crystal	space group	system	method	result	experimental value
MnPdPt2O6	P2/m, no. 10	-	r²SCAN+U	average volume per atom 11 Å3/atom	-
CsCuHfTe3	P21/m, no. 11	temperature: 600, bands: hse06	Boltzmann transport with scattering in proportion to the density of states (r²SCAN's bands fitted to HSE06's, with spin-orbit coupling)	thermoelectric power of the undoped compound at 600 K, with relaxation time inversely proportional to the density of states 213 μV K⁻¹	-
HgTe5	P3221, no. 154	-	r²SCAN+rVV10	volumetric mass density 6.99 g/cm³; signed distance to the hull of all other phases (positive above) 10 meV per atom; E_coh per atom 2.25 eV per atom	-
Zn2Si2SbAs3	C2, no. 5	-	r²SCAN's bands fitted to HSE06's (with spin-orbit coupling)	band gap used in the calculation (HSE06 with spin-orbit coupling) 1.29 eV	-
Pb12Bi2Se15	I4/m, no. 87	(130) slab	r²SCAN+rVV10	VBM depth below vacuum 4.7 eV	-
Hf3TiN4	I4/mmm	spin-orbit: if heavy	Eliashberg theory (on r²SCAN's linear response, with PBEsol's spin-orbit correction)	superconducting critical temperature Tc (isotropic Migdal–Eliashberg, r2SCAN, with any spin–orbit coupling correction) 15.4 K; anisotropic Migdal–Eliashberg critical temperature Tc (r²SCAN, SOC-corrected where applicable) 15.6 K; EPC constant λ (r2SCAN, SOC-corrected where applicable) 1.03; ω_log (r2SCAN, with any SOC correction) 22.1 meV; γ (r2SCAN, with SOC correction if any) 13.29 mJ/(mol K²); defect-free London length λL calculated with r2SCAN, including the spin-orbit correction if any 36 nm	-
KFeOS	Cmcm, no. 63	temperature: 300	Boltzmann equation in the hybrid HSE06	average fractional linewidth Γ/ω at T = 300 K from the HSE06 phonon BTE 4.10 %; κC/(κP + κC) at 300 K (phonon BTE, HSE06) 9.00 %	-
SrHgO2	R-3m, no. 166	-	r²SCAN+rVV10	formation enthalpy -1.9 eV per atom	-
TeSe5	P1, no. 1	-	HSE06	calculated bandgap 1.6 eV	-
Na3Li2BaNbNiAs4	P1	-	r2SCAN	magnetization M 0.0 μ_B/atom	-
MgGaTiN3	Cc	-	r2SCAN	formation enthalpy -1.2 eV per atom	-
KBeSb	P63/mmc	-	HSE06	calculated smallest direct gap 1.78 eV	-
CoBe6B2	P-62m, no. 189	-	r2SCAN	volumetric mass density 3.21 g/cm³; E_coh per atom 4.25 eV per atom; density of states at the Fermi level 0.20 per eV per atom	-
Y3AlSi5	P-62m, no. 189	(10-10) slab	PBEsol	work function 4.0 eV	-
MoO3	R3, no. 146	-	r²SCAN+rVV10	average volume per atom 17 Å3/atom	MoO3 (Pnma): volume = 12.69 Å³/atom (diffraction)
Li12B4O3N	R3m	no spin	r2SCAN	formation enthalpy -0.9 eV per atom	-